Calculated properties

Ag$_2$H$_5$Na$_3$ [#12] was studied in DFT-HSE06, where its volume equals 17.4 Å³ per atom. MnTe [#119] was studied in LAK, where its volume equals 33.3 Å³ per atom. In experiments on MnTe (P63/mmc), the volume is 25.08 Å³/atom (diffraction). Al$_2$GaZr [#139] (at 5 GPa) was studied in DFT (LDA), where its volume equals 16.1 Å³ per atom. Within DFT-HSE06, fct FePt (+3% uniaxial strain parallel to [100]) is found to have a volume of 14.3 Å³ per atom. In experiments on unstrained FePt (P4/mmm), the volume is 13.70 Å³/atom (diffraction). ordered Ga$_{0.25}$Al$_{0.75}$Sb$_{0.25}$As$_{0.75}$ [#156] was studied in DFT-r2SCAN, where its volume equals 24.4 Å³ per atom. Within N12, Pt is found to have a volume of 15.2 Å³ per atom. Experimentally, Pt (Fm-3m) has a volume of 15.08 Å³/atom (diffraction). cubic BaMoO$_3$ (+0.5% uniaxial strain parallel to [001]) was studied in HSE12s, where its volume equals 12.8 Å³ per atom. Within DFT-PBEsol, CuPdV$_3$ [#107] is found to have a volume of 12.9 Å³ per atom. Within DFT-r2SCAN, Al$_9$Mo$_2$Nb [#69] is found to have a volume of 15.2 Å³ per atom. Ga4Al2P3As3 [P-4m2] (+4.5% uniaxial strain along [100]) was studied in GFN1-xTB (tight binding), where its volume equals 23.0 Å³ per atom. Within DFT-PBEsol, NiWO4 [P2/c] (+0.75% biaxial strain in the (010) plane) (remark: not the ground state) is found to have a volume of 10.5 Å³ per atom. Measurements on unstrained NiWO4 (P2/c) find a volume of 10.65 Å³/atom (diffraction). zinc-blende ZnSe [F-43m] was studied in DFT-r2SCAN, where its volume equals 22.7 Å³ per atom. As measured, it has a volume of 22.76 Å³/atom (diffraction). Within DFT (LDA), NbRuIrCo [Pmmm] is found to have a volume of 13.4 Å³ per atom. MgCd3S2Se2 [R3m] (at 6 GPa) was studied in DFT-r2SCAN, where its volume equals 24.1 Å³ per atom. Within DFT-PBEsol, Al$_3$Hf$_2$Ir$_3$Mg$_3$Ti [#44] (biaxially strained by +0.75% in the (001) plane) is found to have a volume of 15.8 Å³ per atom. Within DFT (LDA), BaSnAs [P21/m] is found to have a volume of 30.8 Å³ per atom.